Calculated properties

compound, symmetry, case, lab value, theory, remark, result
InAl₃P₂Sb₂, R3m, -, -, HSEsol, -, computed energy band gap 1.10 eV
CoCu₂, I4/mmm, -, -, DFT (PBE), doubtful: it includes the strain energy of another functional's geometry, heat of formation 0.15 eV per atom
NbW₃S₇Se, Pm, -, -, DFT (PBEsol), -, DOS within ~0.4 eV of EF 0.231 states/eV per atom
LiCu₅, P6/mmm, -, -, DFT (r2SCAN), -, atomic volume 13.5 A^3/atom
TaMoN₂, P4/mmm, -, -, DFT (PBEsol), -, atomic volume 10.2 A^3/atom
Ag₂AlBZrO₆, R3m, -, -, DFT (PBEsol), -, heat of formation -1.95 eV per atom
L10 NiFe, -, -, "Fe0.5Ni0.5 (alloy, Fm-3m): ordered moment 2.54 μB (single crystal, for Fe, 300 K, disordered, neutron scattering)", DFT (PBEsol), -, DOS within ~0.2 eV of EF 0.636 states/eV per atom; Fermi-surface average of vF 4.565 10⁵ m/s; spin polarisation near the Fermi level -31.77 %; largest local magnetic moment (spin contribution) 2.534 μB
Mg₃CdZn₂S₆, P3m1, -, -, DFT (r2SCAN), -, computed energy band gap 2.56 eV
CdZnSSe, P3m1, 1 GPa, -, DFT (PBE), without LO-TO splitting, highest phonon wavenumber at q = 0 (without LO–TO splitting) 310 cm^-1
NaCl-type AgCl, -, (110) in-plane biaxial strain of -1.5%, "unstrained AgCl (Fm-3m): highest zone-centre phonon 119 cm⁻¹ (25 K, far-infrared reflection)", DFT (PBEsol), without LO-TO splitting, highest phonon wavenumber at q = 0 (without LO–TO splitting) 138 cm^-1
In₂Te₃, -, "2D sheet, strained -2% along both in-plane axes", -, DFT (PBEsol), -, mean NN distance 2.887 Å; thickness between the outermost atoms 7.123 Å; shortest Te–X distance (X in the first shell) 2.838 Å; longest Te–neighbour distance in the first coordination sphere 3.084 Å
TiVO₄, I-4m2, "uniaxial [001] strain of +1%, laterally clamped", -, PBE+U, -, DOS within ~0.2 eV of EF 0.602 states/eV per atom; spin polarisation near the Fermi level 100 %; largest local magnetic moment (spin contribution) 1.126 μB
NbNiSi, F-43m, (111) in-plane biaxial strain of -1.5%, -, LDA (VWN), -, DOS within ~0.2 eV of EF 0.886 states/eV per atom; Fermi-surface average of vF 3.242 10⁵ m/s
Bi₅SbSeTe₈, -, 2D sheet, -, revPBE+D3(BJ), -, computed energy band gap 0.75 eV
cubic NiRh₂O₄, -, -, -, SevenNet-l3i5 (machine-learned potential), not the ground state, atomic volume 11.4 A^3/atom
TaAl, P4/mmm, -, -, PET-OMat-S (machine-learned potential), -, lowest optical-branch frequency at the BZ center (negative for an imaginary mode) 213.8 cm^-1
Rb2TaNbO6, Fm-3m, -, -, GW (G₀W₀@PBE), -, computed smallest direct gap 2.586 eV
FeCoPtMn, Pmmm, -, -, DFT (PBEsol), not the ground state, D_calc 12.85 g cm⁻³; mean NN distance 2.544 Å; a-axis lattice constant 3.584 Å; b-axis length 3.612 Å; unit cell dimension c 3.640 Å; average Mn-site bond length (12 nearest neighbors) 2.554 Å
ScNbS₄, P2/m, (100) in-plane biaxial strain of +1.5%, -, PBE+D3(BJ), -, longest Sc–neighbour distance in the first coordination sphere 2.580 Å; εzz (z normal to the (100) plane) -0.577 %
NaLiNb₂O₆, R3, 2 GPa, -, vdW-DF-C09, -, atomic volume 11.2 A^3/atom
ScAlN₂, R-3m, -, -, DFT (PBEsol), without LO-TO splitting, highest phonon wavenumber at q = 0 (without LO–TO splitting) 684 cm^-1
Li₄AgBr₅, I4/mmm, 0.5 GPa, -, optB88-vdW, -, harmonic mean of the directional hole effective masses 0.521 m_e
NaLaRu2O6, Amm2, -, -, DFT (PBE), -, net spin moment 0.14 Bohr magnetons per atom
MgTiCo6C2, P4/mmm, -, -, MACE-MPA-0 (machine-learned potential), -, elastic constant C44 63.18 GPa